Computed values

r2SCAN meta-GGA predicts that hexagonal AuCaAs [No. 194] has a bulk modulus of 69 GPa.

r2SCAN+rVV10 predicts that monoclinic TcK2Br6 [No. 14] has a largest atomic moment of 2.21 μB, a magnetisation of 0.00 T and a lead of parallel spins over the best other order of -10 meV per magnetic atom.

DFT (PBE) predicts that CaAgAs [Pnma] has a density of 5.64 g/cm³, an energy above competing phases of 15 meV/atom, a cohesive energy of 3.25 eV/atom and a states at Fermi level of 0.006 per eV per atom.

r2SCAN+rVV10 predicts that orthorhombic Nb2CuS4 [No. 26] has a formation energy of -1.14 eV/atom.

r2SCAN meta-GGA predicts that ThCr2Si2-type Co2LaSi2 [No. 139] has a bulk modulus of 121 GPa.

r2SCAN meta-GGA predicts that Gd2MoO6 [Ccce] (element: Li) has a mean binding energy of Li in the voids of 1.80 eV per atom, a mean voltage on filling with Li of 1.80 V, a swelling on filling with Li of 4.8 %, a Li atoms taken up per formula unit of 1 and an energy above rivals once filled with Li of 27 meV per atom.

DFT (PBE) gives Heusler VFe2Si (without spin polarization) a density of 7.16 g/cm³, a cohesive energy of 5.41 eV/atom and a states at Fermi level of 1.66 per eV per atom.

r2SCAN meta-GGA predicts that cubic NpBaO3 [No. 221] has a volume of 17.4 Å³/atom.

r2SCAN meta-GGA predicts that Th6Mn23-type Zr6Fe23 [Fm-3m] has a magnetic moment of 1.74 μB/atom.

r2SCAN meta-GGA gives rhombohedral Al4CaNa [No. 166] a density of 2.27 g/cm³, a cohesive energy of 3.09 eV/atom and a states at Fermi level of 0.51 per eV per atom.

r2SCAN meta-GGA predicts that hexagonal SnRh3 [No. 194] has a volume of 15.1 Å³/atom.

PBEsol+DMFT at 600 K with J = 0.38 eV gives K2ZnMn2O7 [P-421m] (j: 0.38, double counting: following, kelvin: 600) a magnetic ions' share of the states at the poorer edge of the gap by DMFT, taken as 0 if there is no gap or a wide band sets it of 60 %.

HSE06 hybrid DFT predicts that Li6SiS4I2 [P1] has a computed band gap of 4.39 eV.

r2SCAN meta-GGA gives LaOsPH [P4/nmm] a volume of 16.6 Å³/atom.

r2SCAN meta-GGA predicts that tetragonal Cr5Cs6S8 [No. 107] has a magnetic moment of 0.00 μB/atom.

DFT (PBE) predicts that Te [R-3m] has a volume of 32.8 Å³/atom. Measurements on Te (P3121) find a volume of 34.00 Å³/atom (diffraction).

HSE06 hybrid DFT predicts that monoclinic PbLiCsO3 [No. 11] has a computed band gap of 2.78 eV.

DFT (PBE) gives hexagonal B3P3N8 [No. 174] a shear modulus of 170 GPa and a Young's modulus of 420 GPa.

r2SCANh gives rhombohedral Li2GeTeO6 [No. 146] a formation energy of -1.74 eV/atom.

r2SCAN+U predicts that monoclinic Ni3LiO4 [No. 12] has a magnetic moment of 0.12 μB/atom.

r2SCAN meta-GGA predicts that hexagonal Pb5Pd3K [No. 191] has a formation energy of -0.24 eV/atom.

HSE06 hybrid DFT predicts that plumboselite (Pb3O5Se) has a computed least direct gap of 3.68 eV.

r2SCAN+rVV10 gives orthorhombic CuCs2Br4 [No. 62] a largest atomic moment of 0.51 μB, a magnetisation of 0.00 T and a lead of parallel spins over the best other order of -1 meV per magnetic atom.

r2SCANh gives α-Cs2MoO4 [Pnma] a computed band gap of 6.03 eV.